Compound & Symmetry & Case & Functional & Result & measured \\
\hline
Zr$_{2}$PtNi & Amm2, no. 38 & (001) biaxial strain, ε = -0.75% & GGA-PBEsol & lattice constant a 4.105 Å; lattice constant b 3.345 Å; lattice constant c 10.15 Å; density 10.39 g/cm³; mean distance to the nearest neighbour 2.697 Å; shortest distance from Ni to its first shell of neighbours 2.692 Å & - \\
ScGa$_{2}$Al$_{2}$N$_{5}$ & R3m, no. 160 & P = 2.5 GPa & GGA-PBEsol & lattice constant a 3.174 Å; lattice constant c 39.23 Å; density 4.489 g/cm³; mean distance to the nearest neighbour 1.924 Å; shortest distance from N to its first shell of neighbours 1.883 Å; longest distance from N to its first shell of neighbours 2.109 Å & - \\
TiSiC$_{2}$ & P3m1, no. 156 & uniaxial [0001] strain of +1% & GGA-PBEsol & lattice constant a 3.232 Å; lattice constant c 5.108 Å; density 3.594 g/cm³; mean distance to the nearest neighbour 1.916 Å; shortest distance from C to its first shell of neighbours 1.885 Å; longest distance from C to its first shell of neighbours 2.112 Å & - \\
CuAlSiO4 & I212121 & at 3 GPa & r²SCAN & lattice constant a 6.704 Å; lattice constant b 6.685 Å; lattice constant c 6.631 Å; density 4.081 g/cm³; mean distance to the nearest neighbour 1.702 Å; mean distance from the Al site to its 4 nearest neighbours 1.769 Å & - \\
ordered Zr$_{0.5}$Ti$_{0.5}$O$_{2}$ & P-4m2, no. 115 & P = 6 GPa & GGA-PBEsol & lattice constant a 3.455 Å; lattice constant c 5.068 Å; density 5.576 g/cm³; mean distance to the nearest neighbour 1.979 Å; shortest distance from Zr to its first shell of neighbours 2.008 Å; longest distance from Zr to its first shell of neighbours 2.008 Å & Zr0.5Ti0.5O2 (orthorhombic, Pbcn) at ambient pressure: density = 5.15 g/cm³ (theoretical density from unit cell) \\
InTaO4 & Cmmm & +1% biaxial strain in the (100) plane & GGA-PBE & lattice constant a 6.807 Å; lattice constant b 7.168 Å; lattice constant c 3.197 Å; density 7.658 g/cm³; mean distance to the nearest neighbour 2.027 Å; shortest distance from In to its first shell of neighbours 2.142 Å & - \\
Ba$_{3}$HfTi$_{2}$O$_{9}$ & P4/mmm, no. 123 & uniaxial [001] strain of +2% & GGA-PBE & lattice constant a 4.076 Å; lattice constant c 12.43 Å; density 6.676 g/cm³; mean distance to the nearest neighbour 2.194 Å; shortest distance from Hf to its first shell of neighbours 2.038 Å; longest distance from Hf to its first shell of neighbours 2.176 Å & - \\
Ga$_{2}$AlP$_{3}$ & P3m1, no. 156 & (0001) biaxial strain, ε = +1% & GGA-PBEsol & lattice constant a 3.891 Å; lattice constant c 9.389 Å; density 3.498 g/cm³; mean distance to the nearest neighbour 2.362 Å; shortest distance from P to its first shell of neighbours 2.355 Å; longest distance from P to its first shell of neighbours 2.375 Å & - \\
Al3PAs2 & Imm2 & -2% uniaxial strain along [010] & GGA-PBEsol & lattice constant a 3.968 Å; lattice constant b 11.65 Å; lattice constant c 5.655 Å; density 3.325 g/cm³; mean distance to the nearest neighbour 2.391 Å; shortest distance from Al to its first shell of neighbours 2.359 Å & - \\
BaZrIr6Si4 & P6/mmm & - & GGA-PBEsol & lattice constant a 5.539 Å; lattice constant c 7.357 Å; density 12.69 g/cm³; mean distance to the nearest neighbour 2.541 Å & - \\
MnCoPd$_{3}$Ni$_{3}$ & P-4m2, no. 115 & uniaxial [001] strain of -2% & GGA-PBEsol & lattice constant a 3.694 Å; lattice constant c 7.252 Å; density 10.22 g/cm³; mean distance to the nearest neighbour 2.529 Å; shortest distance from Co to its first shell of neighbours 2.495 Å; longest distance from Co to its first shell of neighbours 2.612 Å & - \\
ordered Mg$_{0.5}$Cd$_{0.5}$Te & I-42d, no. 122 & - & GGA-PBEsol & lattice constant a 6.461 Å; lattice constant c 12.96 Å; density 4.811 g/cm³; mean distance to the nearest neighbour 2.793 Å & - \\
CoPdNi$_{2}$ & Pmm2, no. 25 & (010) biaxial strain, ε = +1.2% & GGA-PBEsol & lattice constant a 2.592 Å; lattice constant b 4.054 Å; lattice constant c 4.482 Å; density 9.970 g/cm³; mean distance to the nearest neighbour 2.484 Å; shortest distance from Ni to its first shell of neighbours 2.462 Å & - \\
HfTi$_{3}$Si$_{3}$Ge & Pm, no. 6 & (010) biaxial strain, ε = +3.6% & GGA-PBE & lattice constant a 5.294 Å; lattice constant b 3.608 Å; lattice constant c 6.928 Å; density 6.011 g/cm³; mean distance to the nearest neighbour 2.554 Å; shortest distance from Ti to its first shell of neighbours 2.570 Å & - \\
Mo$_{3}$Fe$_{3}$AlGe & Pm, no. 6 & - & GGA-PBE & lattice constant a 5.364 Å; lattice constant b 4.408 Å; lattice constant c 5.418 Å; density 8.259 g/cm³; mean distance to the nearest neighbour 2.594 Å; β of the conventional cell 119.4 ° & - \\
rutile SnO2 & P42/mnm & +3% uniaxial strain along [001] & GGA-PBEsol & lattice constant a 4.722 Å; lattice constant c 3.313 Å; density 6.776 g/cm³; mean distance to the nearest neighbour 2.051 Å; shortest distance from O to its first shell of neighbours 2.051 Å; longest distance from O to its first shell of neighbours 2.098 Å & unstrained SnO2 (P42/mnm): a = 4.74, c = 3.187 Å (powder, room-temperature XRD); unstrained SnO2 (rutile, P42/mnm): density = 6.85 g/cm³ \\
WHfSi$_{2}$O$_{8}$ & Imm2, no. 44 & (001) biaxial strain, ε = +1% & r²SCAN & lattice constant a 6.286 Å; lattice constant b 6.306 Å; lattice constant c 6.001 Å; density 7.630 g/cm³; mean distance to the nearest neighbour 1.802 Å; shortest distance from Hf to its first shell of neighbours 2.000 Å & - \\
α-SnO & P4/nmm & +0.8% biaxial strain in the (001) plane & PBE+D3(BJ) & lattice constant a 3.868 Å; lattice constant c 4.721 Å; density 6.333 g/cm³; mean distance to the nearest neighbour 2.251 Å; shortest distance from Sn to its first shell of neighbours 2.251 Å; longest distance from Sn to its first shell of neighbours 2.251 Å & unstrained SnO (tP4, P4/nmm): a = 3.81 Å, density = 6.45 g/cm³ \\
Co2Ni3Si10 & R-3m & -1.6% biaxial strain in the (0001) plane & GGA-PBEsol & lattice constant a 3.713 Å; lattice constant c 46.92 Å; density 5.110 g/cm³; mean distance to the nearest neighbour 2.272 Å; shortest distance from Ni to its first shell of neighbours 2.274 Å; longest distance from Ni to its first shell of neighbours 2.408 Å & - \\
CsCl-type RhAl & - & P = 3 GPa & r²SCAN & lattice constant a 2.964 Å; density 8.279 g/cm³; mean distance to the nearest neighbour 2.567 Å; shortest distance from Rh to its first shell of neighbours 2.567 Å; longest distance from Rh to its first shell of neighbours 2.567 Å; change in volume -1.323 % & RhAl (CsCl type, Pm-3m) at ambient pressure: a = 2.99 Å; RhAl (Pm-3m) at ambient pressure: density = 8.1 g/cm³ (X-ray) \\
HfTaNb$_{4}$N$_{6}$ & P3m1, no. 156 & - & GGA-PBE & lattice constant a 3.142 Å; lattice constant c 15.34 Å; density 10.32 g/cm³; mean distance to the nearest neighbour 2.210 Å & - \\
BeZnO$_{2}$ & P3m1, no. 156 & - & GGA-PBE & lattice constant a 2.967 Å; lattice constant c 5.010 Å; density 4.626 g/cm³; mean distance to the nearest neighbour 1.732 Å & - \\
NaAuH$_{2}$O$_{2}$ & Pm, no. 6 & P = 4 GPa & GGA-PBEsol & lattice constant a 3.273 Å; lattice constant b 3.426 Å; lattice constant c 5.528 Å; density 7.001 g/cm³; mean distance to the nearest neighbour 1.411 Å; shortest distance from O to its first shell of neighbours 0.989 Å & - \\
BaPbO$_{2}$ & Pma2, no. 28 & uniaxial [100] strain of +1% & rev-vdW-DF2 & lattice constant a 5.294 Å; lattice constant b 5.576 Å; lattice constant c 5.439 Å; density 7.788 g/cm³; mean distance to the nearest neighbour 2.355 Å; shortest distance from O to its first shell of neighbours 2.246 Å & - \\